DFT results

Within WC, LiV<sub>2</sub>O<sub>4</sub> spinel is found to have a density of states within about 0.4 eV of the Fermi level of 0.625 states/eV per atom, a spin polarisation near the Fermi level of 61.15 % and a largest spin moment on one atom of 1.030 μB.
Within GGA-PBEsol, TaNb3VN5 (space group R3m) (at 4 GPa) is found to have a volume of 10.0 Å³/atom.
rhombohedral MoS<sub>2</sub> (uniaxial [11-20] strain of +3.6%, laterally clamped) was studied in PET-OMat-S+D3(BJ) (machine-learned potential) (remark: without LO-TO splitting), where its top optical phonon equals 446 cm-1. Measurements on unstrained MoS2 (P63/mmc) find a highest zone-centre phonon of 470 cm⁻¹ (300 K, infrared reflectivity).
Within MACE-MPA-0 (machine-learned potential), Y<sub>2</sub>PTe<sub>2</sub>Se (space group P-3m1, no. 164) is found to have a shear modulus (Hill average) of 26.79 GPa, a Young's modulus (Hill average) of 70.46 GPa, an elastic constant C11 of 90.49 GPa, an elastic constant C12 of 37.21 GPa, an elastic constant C13 of 55.90 GPa and an elastic constant C33 of 101.2 GPa.
Al<sub>2</sub>Ge<sub>4</sub>O<sub>11</sub> (space group P-1, no. 2) (under uniaxial strain of +0.5% in the [010] direction) was studied in r²SCAN+D3(BJ), where its mean electron mass equals 0.44 m_e.
ZnS (space group P6<sub>3</sub>/mmc, no. 194) was studied in GGA-PBEsol, where its volume equals 16.0 Å³/atom. Experimentally, ZnS (8-layer polytype, P63mc) has a volume of 19.71 Å³/atom (diffraction).
PTaF8 (space group Cmmm) was studied in PBE+D3(BJ), where its bulk modulus equals 13 GPa.
PbCaF<sub>4</sub> (space group R-3m, no. 166) was studied in GGA-PBE (remark: doubtful), where its mean electron mass equals 0.89 m_e.
Within GW (G0W0@PBE), SrZn<sub>2</sub>N<sub>2</sub> (space group P-3m1, no. 164) is found to have a calculated band gap of 0.73 eV. When it is measured, the band gap is 1.6 eV (powder).
Within PBE+D3(BJ), SnPtS4 (space group P3m1) is found to have a volume of 20.5 Å³/atom.
A two-dimensional crystal of Mn<sub>2</sub>P<sub>2</sub>S<sub>3</sub>Te<sub>3</sub> (both in-plane lattice constants changed by +2%) was studied in PW91, where its density of states within about 0.2 eV of the Fermi level equals 0.356 states/eV per atom, its spin polarisation near the Fermi level equals 53.56 % and its largest spin moment on one atom equals 4.087 μB.
Within GGA-PBEsol, In<sub>2</sub>AlAs<sub>3</sub> (space group Imm2, no. 44) is found to have an energy of formation of -0.27 eV/atom.
Within GW (G0W0@PBE), KAgAlF<sub>5</sub> (space group Pmmm, no. 47) (+3.38% [001]/[100] shear strain) is found to have a calculated smallest direct gap of 7.003 eV.
Within GGA-PBEsol, MgGeO3 (space group R32) (+2.4% biaxial strain in the (0001) plane) is found to have an energy relative to the unstrained cell of 12.61 meV/atom and a mean in-plane stress, positive in tension of 8.772 GPa.
WReS2Te2 (space group P-6m2) (at 1 GPa) was studied in LDA, where its density of states within about 0.2 eV of the Fermi level equals 0.343 states/eV per atom.
Within GGA-PBEsol, WVC<sub>2</sub> (space group P3m1, no. 156) is found to have a volume of 11.8 Å³/atom.